- Nb2In (I4/mmm): SevenNet-0 (machine-learned potential) shear modulus (Hill average) 27.15 GPa, Young's modulus (Hill average) 75.88 GPa, elastic constant C11 135.6 GPa, elastic constant C12 114.2 GPa, elastic constant C13 111.6 GPa, elastic constant C33 166.3 GPa
- Mg2GeO4 (Fd-3m): DFT (PBEsol) volume 10.1 Å³/atom [experiment: volume 10.01 Å³/atom (diffraction)]
- RbLi2YCl6 (No. 148), at p = 6 GPa: MACE-MPA-0+D3(BJ) (machine-learned potential) volume 22.9 Å³/atom
- anhydrite (CaSO4) (No. 63), +1.6% axial strain along [100] at fixed cross-section: HSE06 hybrid DFT calculated smallest direct gap 8.506 eV
- Cs6OTe2 (No. 164): r2SCAN meta-GGA static dielectric constant 10.6
- RbBa2SbO (No. 123): DFT (PBEsol) lowest optical phonon at the zone centre (negative if imaginary) -62.66 cm⁻¹
- WIrTiAl (No. 216), in the NbIrTiAl lattice: r2SCAN meta-GGA (remark: without LO-TO splitting) highest zone-center phonon 304 cm-1
- Ta2Nb4C3 (No. 164): r2SCAN meta-GGA density 10.13 g/cm³, mean distance to the nearest neighbour 2.193 Å, lattice constant a 3.126 Å, lattice constant c 14.91 Å, mean distance from the Ta site to its 3 nearest neighbours 2.187 Å